Formula; Symmetry; Method; Remark; Result; measured
BiBr2Sb; C2/m; HSEsol; -; calculated band gap 1.29 eV; -
Fe2Hf5O13; Cm; PBE; -; formation energy -2.85 eV per atom; -
senarmontite (antimony trioxide); -; r2SCAN+D4; -; volume 17.3 Å³ per atom; volume 17.10 Å³/atom (diffraction)
F6Fe2V; C2/m; r2SCAN+U; -; lead of parallel spins over the best other order -14 meV per magnetic atom; -
CaF6Mo; P4_2/nnm; r2SCAN+U; the magnetic order is undecided; magnetic moment 0.00 μB per atom; -
BiCaNa; P4/nmm; r2SCAN+rVV10; -; calculated band gap 0.80 eV; -
Ba3Bi5O12; P1; r2SCAN; -; "density 8.10 g/cm³; cohesive energy 4.34 eV/atom; states at Fermi level 0.128 per eV per atom"; -
BaBi2O6; P-31m; r2SCAN; -; "density 6.87 g/cm³; energy above competing phases -20 meV/atom; cohesive energy 4.12 eV/atom"; -
Al3V(OH)12; P1; r2SCAN; -; "density 2.86 g/cm³; energy above competing phases 31 meV/atom; cohesive energy 4.56 eV/atom"; -
Al6B8Ca3O24; R32; r2SCAN; -; volume 10.8 Å³ per atom; -
Fe2O8RbV2; P-1; r2SCAN+U; -; volume 14.3 Å³ per atom; -
F7Mn2; P-1; r2SCAN+U; -; "density 3.50 g/cm³; energy above competing phases 47 meV/atom"; -